Calculated properties

Crystal & Symmetry & Method & Remark & Result & experiment \\
\hline
Co$_2$Al$_5$ & P6$_3$/mmc & r²SCAN & - & maximum phonon wavenumber 475 cm^-1; phonon band center 268 cm^-1; θ$_D$ (from mean phonon frequency) 513 K; largest phonon band gap 19 cm^-1; E$_{ZPE}$ 49.8 meV per atom; constant-volume specific heat capacity at 298 K 0.596 J/(g K) & Debye temperature 601 K (single crystal, calorimetric, relaxation calorimetry) \\
AgAlP$_2$S$_6$ & C2 & r2SCAN+rVV10 & - & maximum phonon wavenumber 592 cm^-1; highest Γ-point LO phonon wavenumber 584 cm^-1; phonon band center 265 cm^-1; θ$_D$ (from mean phonon frequency) 508 K; largest phonon band gap 88 cm^-1; E$_{ZPE}$ 49.3 meV per atom & - \\
Sn$_3$Se$_2$S$_2$ & C2/m & r2SCAN+rVV10 & - & maximum phonon wavenumber 309 cm^-1; highest Γ-point LO phonon wavenumber 309 cm^-1; phonon band center 139 cm^-1; θ$_D$ (from mean phonon frequency) 266 K; largest phonon band gap 0 cm^-1; E$_{ZPE}$ 25.8 meV per atom & - \\
Tl$_3$VO$_4$ & Imm2 & r²SCAN & - & maximum phonon wavenumber 845 cm^-1; highest Γ-point LO phonon wavenumber 845 cm^-1; phonon band center 248 cm^-1; θ$_D$ (from mean phonon frequency) 477 K; largest phonon band gap 350 cm^-1; E$_{ZPE}$ 46.2 meV per atom & - \\
FeTh$_2$Se$_5$ & C2/c & r²SCAN & - & maximum phonon wavenumber 219 cm^-1; highest Γ-point LO phonon wavenumber 219 cm^-1; phonon band center 124 cm^-1; θ$_D$ (from mean phonon frequency) 238 K; largest phonon band gap 0 cm^-1; E$_{ZPE}$ 23.1 meV per atom & - \\
Tb$_7$CoI$_{12}$ & R$\bar{3}$ & r2SCAN+rVV10 & may be too low, without LO-TO splitting & maximum phonon wavenumber 260 cm^-1 & - \\
MgBe$_2$As$_2$ & P$\bar{3}$m1 & r²SCAN & - & maximum phonon wavenumber 544 cm^-1; highest Γ-point LO phonon wavenumber 506 cm^-1; phonon band center 269 cm^-1; θ$_D$ (from mean phonon frequency) 516 K; largest phonon band gap 45 cm^-1; E$_{ZPE}$ 50.1 meV per atom & - \\
orthorhombic PdS$_2$ & Pbca & r2SCAN+rVV10 & may be too low, without LO-TO splitting & maximum phonon wavenumber 479 cm^-1 & - \\
NaZnHP$_2$O$_7$ & P$\bar{1}$ & r²SCAN & - & maximum phonon wavenumber 2330 cm^-1; highest Γ-point LO phonon wavenumber 2330 cm^-1; phonon band center 559 cm^-1; θ$_D$ (from mean phonon frequency) 1073 K; largest phonon band gap 769 cm^-1; E$_{ZPE}$ 104.0 meV per atom & - \\
BiMgO(AsO$_4$) & P$\bar{1}$ & r²SCAN & - & maximum phonon wavenumber 899 cm^-1; highest Γ-point LO phonon wavenumber 899 cm^-1; phonon band center 376 cm^-1; θ$_D$ (from mean phonon frequency) 722 K; largest phonon band gap 151 cm^-1; E$_{ZPE}$ 70.0 meV per atom & - \\
α-TeO$_2$ & P4$_1$2$_1$2 & r²SCAN & - & maximum phonon wavenumber 803 cm^-1; highest Γ-point LO phonon wavenumber 800 cm^-1; phonon band center 321 cm^-1; θ$_D$ (from mean phonon frequency) 616 K; largest phonon band gap 170 cm^-1; E$_{ZPE}$ 59.7 meV per atom & Debye temperature 232 K (tetragonal, single crystal, calorimetric, low-temperature limit, from heat capacity at 0.06-0.28 K, relaxation calorimetry) \\
Ni2PdF6 & P42/mnm & r2SCAN+U & - & maximum phonon wavenumber 527 cm^-1; highest Γ-point LO phonon wavenumber 524 cm^-1; phonon band center 273 cm^-1; θ$_D$ (from mean phonon frequency) 524 K; largest phonon band gap 8 cm^-1; E$_{ZPE}$ 50.8 meV per atom & - \\